1. hexagonal Cu₃Ga₃Rh in P6₃/m, No. 176: r2SCAN meta-GGA formation energy -0.2 eV/atom
2. rhombohedral Au₂La₂Pt₁₅ in R3̄m, No. 166: r2SCAN meta-GGA formation energy -0.5 eV/atom
3. orthorhombic HfRh in Pnma, No. 62: r2SCAN meta-GGA formation energy -0.9 eV/atom [measured: HfRh (Pm-3m): formation enthalpy -191.6 kJ/mol (experimental value quoted from Topor and Kleppa)]
4. tetragonal BeOs₄Ti₅ in P4/mmm, No. 123: r2SCAN meta-GGA formation energy -0.7 eV/atom
5. tetragonal AgF₈NaTl₂ in I4̄m2, No. 119: r2SCAN meta-GGA formation energy -2.0 eV/atom
6. triclinic FLa₃Mo₄O₁₆ in P1̄, No. 2: r2SCAN meta-GGA formation energy -2.8 eV/atom
7. ScTlPo2 in R-3m: r²SCAN+rVV10 formation energy -0.8 eV/atom
8. Ba3Al2Ge3 in Cmcm: r2SCAN meta-GGA formation energy -0.6 eV/atom
9. triclinic Mn₃O₆Ti in P1, No. 1: r²SCAN+U formation energy -2.4 eV/atom
10. triclinic AgCl₈Hg₂K in P1̄, No. 2: r²SCAN+rVV10 formation energy -0.9 eV/atom
11. triclinic C₂₄H₂₆N₄ in P1̄, No. 2: r²SCAN+rVV10 formation energy 0.0 eV/atom
12. rhombohedral AuBa₆Pd in R3̄, No. 148: r2SCAN meta-GGA formation energy -0.4 eV/atom